compound & symmetry & case & method & remark & VBM depth below vacuum [eV] & observed \\
\hline
WMo2SSe5 & Cm & sheet, 2 layers & r2SCAN+D3(BJ) & doubtful & 5.5 & - \\
MgPb$_2$SSe$_2$ & Imm2 & (100) slab, film thickness 10.2 Å & r2SCAN+SOC & - & 4.3 & - \\
Sc$_2$CrH$_6$ & Fm$\bar{3}$m & (111) slab, film thickness 11.2 Å & r2SCAN meta-GGA & - & 3.1 & - \\
high-temperature La$_2$WO$_6$ & - & (100) slab, film thickness 11.0 Å & HSE06 hybrid DFT & - & 8.0 & - \\
Al2AsSb & Pmc21 & (010) surface, 7.2 Å film & HISS & - & 5.4 & - \\
BaGeP$_2$ & I$\bar{4}$2d & (110) slab, film thickness 20.3 Å & DFT (PBEsol) & - & 3.7 & - \\
SnI2 & C2/m & sheet, 1 layer & rVV10 & - & 6.1 & SnI2 (C2/m): ionisation energy = 5.64 eV (film, UPS) \\
LaHCl$_2$ & R3m & atomically thin sheet, 3 layers thick & optB88-vdW & - & 7.8 & - \\
RbBrF$_2$ & R$\bar{3}$m & (11$\bar{2}$0) slab, film thickness 4.6 Å & N12 & - & 6.3 & - \\
RbAgO$_2$ & C2/c & (100) slab, film thickness 16.3 Å & HSE06 hybrid DFT & - & 6.2 & - \\
Fr$_2$Na$_3$Br$_5$ & C2/m & (100) slab, film thickness 13.2 Å & DFT (PBEsol) & - & 5.5 & - \\
Ba$_2$CaF$_6$ & Immm & (010) slab, film thickness 5.9 Å & HISS & - & 10.1 & - \\